Crystal & Symmetry & measured & Functional & Volume [Å³/atom] \\
\hline
BaIn₄Sb₂ & #12 & - & PET-MAD-S 1.6 (machine-learned potential) & 31.2 \\
ordered Zn₀.₅Cd₁.₅TaN₃ & #12 & - & r²SCAN & 12.2 \\
Hf₃Zr₄Sc₅Co₂Bi₄ & #38 & - & r2SCAN+rVV10 & 21.6 \\
strontium tin oxide & #167 & SrSnO3 (Pnma): volume 13.07 Å³/atom (diffraction) & r2SCAN+D3(BJ)-ATM & 13.2 \\
Cd2Sn4Se5S & Cmmm & - & rev-vdW-DF2 & 25.8 \\
Y2Pd2In & P4/mbm & - & PBEsol & 21.3 \\
ZrNbTiGe₂ & #65 & - & SevenNet-0 (machine-learned potential) & 17.9 \\
AcCuTeO₆ & #149 & - & r²SCAN & 13.9 \\
Cs2Au4AsP & Amm2 & - & PBEsol & 31.6 \\
Ca₂Pd₃ & #127 & - & MACE-MPA-0 (machine-learned potential) & 21.4 \\
TlTaSe₃ & #62 & - & PET-MAD-S 1.6 (machine-learned potential) & 26.2 \\
WMoRuPt & #47 & - & SevenNet-0 (machine-learned potential) & 15.3 \\